Ti₃GaC [Pm3̄m, No. 221], ε_biax = +3% in the (001) plane, all other strains zero by HSEsol+SOC → DOS near E_F (about ±0.2 eV) 0.476 states/eV per atom, E(ε) − E(0) 33.15 meV/atom, average in-plane stress (tensile positive) 11.83 GPa
La₃YIn₄ [P4/mmm, No. 123] by r2SCAN meta-GGA → E_f -0.65 eV per atom
MnTe₂ (manganese ditelluride) [P3̄m1, No. 164] by SCAN+rVV10 → average volume per atom 25.8 Å³ per atom; vs expt.: MnTe2 (Pa-3): volume = 27.89 Å³/atom (diffraction)
La₅ScSb₆ [C2/m, No. 12] by r2SCAN meta-GGA → mass density 6.041 g/cm^3, average nearest-neighbor distance 3.154 Å, a-axis lattice constant 7.911 Å, b 13.70 Å, c-axis lattice parameter 7.913 Å, β (conventional cell) 109.6 degrees
Ca₃InNSb₂ [Immm, No. 71] by MS1 → DOS near E_F (about ±0.2 eV) 0.109 states/eV per atom
Li2MgGeTe4 [I-4] by PET-OMat-S (machine-learned potential) → lowest optical phonon frequency at Γ (imaginary shown as negative) 42.91 cm⁻¹
L10 NiFe by GGA-PBEsol → DOS near E_F (about ±0.2 eV) 0.645 states/eV per atom, avg. Fermi velocity v_F 4.546 10⁵ m/s, spin polarization around the Fermi energy -30.97 %, largest local magnetic moment (spin contribution) 2.533 μ_B; vs expt.: Fe0.5Ni0.5 (alloy, Fm-3m): ordered moment = 2.54 μB (single crystal, for Fe, 300 K, disordered, neutron scattering)
ScRh2PtB [P4/mmm], on the lattice of ScRh2NiB by DFT-LDA → DOS near E_F (about ±0.2 eV) 0.071 states/eV per atom
Sr3Bi2Se6 [R-3m], -2.4% uniaxial strain along [1-100] by rev-vdW-DF2 → average volume per atom 29.5 Å³ per atom
CsHS (cesium hydrosulfide) [P2₁/m, No. 11] by vdW-DF2 → E_f -0.94 eV per atom; vs expt.: CsHS (Pm-3m): formation enthalpy = -263.2 kJ/mol, or -0.9093 eV/atom
Ru₁₃Ir₃ [P4/mmm, No. 123], at the lattice parameters of Fe₁₃Ir₃ by r2SCAN meta-GGA → computed bandgap energy 0.00 eV
C₂H₆Cl₅TaS [Cmc2₁, No. 36] by r2SCAN+rVV10 → E_f -0.81 eV per atom
Hf₂VS₆ [R3̄, No. 148], pressurized to 2 GPa by r2SCAN+D3(BJ) → total magnetic moment per atom 0.11 Bohr magnetons per atom
YOI (yttrium oxyiodide) [R3̄m, No. 166] by rev-vdW-DF2 → electron effective mass m* 1.27 m₀
Ta₅C₃As₂ [R3̄m, No. 166], at the lattice parameters of Ta₅C₃P₂ by optB88-vdW → DOS near E_F (about ±0.2 eV) 0.392 states/eV per atom
GaPbBi₂ [Fm3̄m, No. 225] by HSE06 hybrid DFT → E_f 0.17 eV per atom
Y₃Ru₂Zn₄ [C2/m, No. 12] by r2SCAN meta-GGA → bulk modulus B_0 75 GPa
AgSe2O5 [C2/c], -4.5% biaxial strain in the (001) plane by r2SCAN+D3(BJ) → average volume per atom 14.5 Å³ per atom
Ta₂O₅ (tantalum pentoxide) [C2/m, No. 12], under uniaxial strain of -2.4% in the [100] direction by HSE06 hybrid DFT → computed smallest valence-to-conduction band gap at the same k-point 4.713 eV; vs expt.: unstrained Ta2O5 (Amm2): band gap = 4.0 eV (powder, diffuse reflectance)
CeFe₃B₂ [P6/mmm, No. 191] by PET-OMat-S (machine-learned potential) (remark: without LO-TO splitting) → highest optical phonon frequency at Γ 612 cm⁻¹
C₄H₁₀ [P2₁/c, No. 14], -1.2% (001) biaxial strain by rVV10 (remark: doubtful) → orientationally averaged effective hole mass (harmonic average) 3.299 m₀
Mg4S2SeTe [P3m1], -2% biaxial strain in the (0001) plane by GGA-PBEsol → lowest optical phonon frequency at Γ (imaginary shown as negative) 31.24 cm⁻¹
ordered Ta₀.₅Nb₀.₅Co₂ [P6₃mc, No. 186], ferromagnetic configuration by GGA-PBEsol → average volume per atom 12.2 Å³ per atom
PdPtNiTe6 [P312] by PBEsol+SOC → computed bandgap energy 0.00 eV
Ru₂Co₈Ni [C2/m, No. 12] by HSE06 hybrid DFT → DOS near E_F (about ±0.4 eV) 0.357 states/eV per atom, spin polarization around the Fermi energy -30.34 %, largest local magnetic moment (spin contribution) 2.154 μ_B
CuCdGaS₃ [Cc, No. 9], P1 ordering, 71% unlike pairs by r2SCAN meta-GGA → energy relative to the Cm ordering 1.674 meV/atom
PbMoO₄ (lead molybdate) [I4₁/amd, No. 141] by DFT-LDA → electron effective mass m* 0.84 m₀
Mg₄ScSe₅ [I4/mmm, No. 139] by rSCAN → DOS near E_F (about ±0.2 eV) 0.234 states/eV per atom
Au [Fm-3m] by GGA-PBEsol → DOS near E_F (about ±0.2 eV) 0.283 states/eV per atom, avg. Fermi velocity v_F 13.42 10⁵ m/s
HfMoSeTe₃ [P6̄m2, No. 187] by r2SCAN+rVV10 → average volume per atom 26.8 Å³ per atom
NiFe3 [R-3m] by LAK → DOS near E_F (about ±0.2 eV) 0.490 states/eV per atom, avg. Fermi velocity v_F 5.006 10⁵ m/s, spin polarization around the Fermi energy -54.40 %, largest local magnetic moment (spin contribution) 2.802 μ_B
CaCu₆Si₂ [P4/mmm, No. 123] by GGA-PBEsol (remark: without LO-TO splitting) → highest optical phonon frequency at Γ 392 cm⁻¹